DFT results

At the MACE-MPA-0 (machine-learned potential) level, HfTi7Ta4Fe4 (space group C2/m) shows a mean atomic volume of 15.9 Å³/atom.
According to PET-OMat-S (machine-learned potential), CdSiPAs (space group Cc, No. 9) has a mean atomic volume of 23.2 Å³/atom.
At the r2SCAN level, the zirconium molybdenum germanide ZrMoGe (space group Pnma, No. 62) shows a mean atomic volume of 17.5 Å³/atom.
At the HSEsol level, B20 PtAl (space group P2<sub>1</sub>3, No. 198) shows a mean atomic volume of 14.2 Å³/atom.
At the r2SCAN level, the iridium cobalt germanide IrCoGe<sub>2</sub> (space group Fm-3m, No. 225) shows a mean atomic volume of 13.7 Å³/atom.
According to PBEsol, the Co-Ag-Al compound Co<sub>2</sub>Ag<sub>5</sub>Al (space group P4mm, No. 99) has a mean atomic volume of 14.8 Å³/atom.
According to PBEsol, CsMoTeO<sub>6</sub> (space group P312, No. 149) has a mean atomic volume of 18.0 Å³/atom.
At the PBEsol level, Sc2GeSe (space group R-3m) shows a mean atomic volume of 20.1 Å³/atom.
At the HSE06 level, K2CuBrCl6 (space group I4/mmm) shows a mean atomic volume of 30.1 Å³/atom.
According to HSE06, the Sr-Cd-Ag compound SrCd<sub>6</sub>Ag<sub>4</sub> (space group P-6m2, No. 187) has a mean atomic volume of 23.0 Å³/atom.
At the r2SCAN level, the Fe-Pd-Pt compound FePdPt<sub>3</sub> (space group P-1, No. 2) shows a mean atomic volume of 14.8 Å³/atom.
At the PET-OMat-S (machine-learned potential) level, the Cr-Ir-Zn compound CrIr<sub>2</sub>Zn (space group P4/mmm, No. 123) shows a mean atomic volume of 13.7 Å³/atom.
At the r2SCAN+D3(BJ) level, the strontium platinum germanide Sr<sub>3</sub>Pt<sub>4</sub>Ge<sub>2</sub> (space group C2/m, No. 12) shows a mean atomic volume of 22.9 Å³/atom.
At the PBEsol level, the Ag-In-Ga compound Ag<sub>8</sub>In<sub>2</sub>Ga (space group C2/m, No. 12) shows a mean atomic volume of 17.4 Å³/atom.
At the PBEsol level, Ba<sub>2</sub>N<sub>6</sub>BrCl (space group Pm, No. 6) shows a mean atomic volume of 19.3 Å³/atom.
At the r2SCAN level, NaLi2CrO4 (space group I-42m) shows a mean atomic volume of 11.2 Å³/atom.
Measurements on MoSi2 (I4/mmm) find a volume of 13.42 Å³/atom (diffraction). According to PBEsol, C40 moly disilicide has a mean atomic volume of 13.3 Å³/atom.
At the PET-OMAD-S (machine-learned potential) level, the magnesium hafnium platinum antimonide MgHfPt<sub>2</sub>Sb<sub>2</sub> (space group I-42d, No. 122) shows a mean atomic volume of 21.0 Å³/atom.
According to PBEsol, Cd<sub>4</sub>Pt<sub>4</sub>Si<sub>3</sub>Ge (space group Pm, No. 6) has a mean atomic volume of 16.8 Å³/atom.
According to r2SCAN, ScZr3In3 (space group P63/m) has a mean atomic volume of 22.7 Å³/atom.
At the EAM (force field) level, the Co-Pd-Pt-Ni compound Co<sub>4</sub>PdPt<sub>5</sub>Ni<sub>2</sub> (space group P1, No. 1) shows a mean atomic volume of 12.9 Å³/atom.
At the PBEsol level, the Ba-Rh-Ir-Sn compound BaRhIrSn<sub>2</sub> (space group F222, No. 22) (remark: doubtful: it relaxed to a cell whose proportions differ from the given one's by over 8%) shows a mean atomic volume of 23.3 Å³/atom.
According to r2SCAN, the Hf-Zr-Ti-In compound HfZrTiIn (space group Pmmm, No. 47) has a mean atomic volume of 20.6 Å³/atom.
At the PET-OMAD-S (machine-learned potential) level, the potassium zinc cadmium hydride K<sub>6</sub>ZnCdH<sub>10</sub> (space group I-42m, No. 121) shows a mean atomic volume of 17.5 Å³/atom.
According to PET-OMat-S (machine-learned potential), the V-Rh-Pt compound VRh<sub>4</sub>Pt<sub>4</sub> (space group I4/mmm, No. 139) has a mean atomic volume of 14.6 Å³/atom.
At the r2SCAN level, Ti4SnPN2 (space group P-6m2) shows a mean atomic volume of 13.3 Å³/atom.
According to PBEsol, the silver aluminum gallium sulfide Ag<sub>3</sub>Al<sub>2</sub>GaS<sub>6</sub> (space group P31m, No. 157) has a mean atomic volume of 18.1 Å³/atom.
At the PET-OMat-S (machine-learned potential) level, Cs5AgBr4 (space group I4/mmm) shows a mean atomic volume of 51.7 Å³/atom.
At the HSEsol level, CoAl (space group P213) shows a mean atomic volume of 11.4 Å³/atom.
At the PBEsol level, Fe2PdNi2 (space group P4/mbm) shows a mean atomic volume of 11.9 Å³/atom.
According to PBEsol, Si<sub>4</sub>CGe<sub>3</sub> (space group P-4m2, No. 115) has a mean atomic volume of 18.2 Å³/atom.
At the PBEsol level, In<sub>4</sub>GeSb<sub>2</sub>Se (space group Fmm2, No. 42) shows a mean atomic volume of 32.0 Å³/atom.